Calculated properties

Within DFT (PBEsol), CN4Zr5 in C2/m (-0.8% isotropic strain within the (100) plane) is found to have a density of states within about 0.2 eV of the Fermi energy of 0.299 states/eV per atom, a strain energy E_s of 2.598 meV/atom and an average in-plane normal stress (+ tensile, − compressive) of -4.224 GPa.
HfSiTe in P4/nmm was studied in LDA+SOC, where its density of states within about 0.2 eV of the Fermi energy equals 0.178 states/eV per atom.
CdO4Sn3 in Pmm2 (under an applied pressure of 6 GPa) was studied in PBE+D3 (remark: doubtful), where its density of states within about 0.2 eV of the Fermi energy equals 0.128 states/eV per atom.
monoclinic TiO in C2/m (-1% biaxial strain in the (001) plane) was studied in GFN1-xTB (tight binding) (remark: doubtful: it relaxed to a cell whose proportions differ from the given one's by over 8%), where its density of states within about 0.2 eV of the Fermi energy equals 1.284 states/eV per atom, its strain energy E_s equals 1.262 meV/atom and its average in-plane normal stress (+ tensile, − compressive) equals -1.990 GPa.
Within revPBE, NiPtSi in F-43m (under an applied pressure of 5 GPa) is found to have a density of states within about 0.2 eV of the Fermi energy of 0.623 states/eV per atom and a Fermi-surface average of v_F of 6.563 10⁵ m/s.
HfSi4V in Amm2 was studied in DFT (PBEsol), where its density of states within about 0.2 eV of the Fermi energy equals 0.582 states/eV per atom.
FeSn in P6/mmm (fixed FeGe cell) was studied in DFT (PBEsol), where its density of states within about 0.2 eV of the Fermi energy equals 0.891 states/eV per atom, its degree of spin polarisation around E_F equals -67.19 % and its maximum spin magnetic moment on a single atom equals 1.178 Bohr magnetons. As measured, unstrained FeSn (hexagonal kagome (CoSn type), P6/mmm) has an ordered moment of 1.85 μB (for Fe, 100 K).
Within DFT (PBEsol), a sheet of Hf2VS6 (remark: doubtful) is found to have a density of states within about 0.2 eV of the Fermi energy of 0.462 states/eV per atom and a maximum spin magnetic moment on a single atom of 0.923 Bohr magnetons.
Within revTPSS, HfN5Nb2Ta2 in I4mm (-0.8% isotropic strain within the (001) plane) (remark: doubtful) is found to have a density of states within about 0.2 eV of the Fermi energy of 0.336 states/eV per atom.
Within DFT (PBEsol), B8CrMo in C2/m (fixed CrMnB8 cell) is found to have a density of states within about 0.2 eV of the Fermi energy of 0.110 states/eV per atom.
HgGeO3 in R32 was studied in DFT (r2SCAN) (remark: doubtful), where its density of states within about 0.2 eV of the Fermi energy equals 0.014 states/eV per atom.
Within rSCAN, CdCuO2 in P3m1 is found to have a density of states within about 0.2 eV of the Fermi energy of 0.455 states/eV per atom, a degree of spin polarisation around E_F of -77.67 % and a maximum spin magnetic moment on a single atom of 0.626 Bohr magnetons.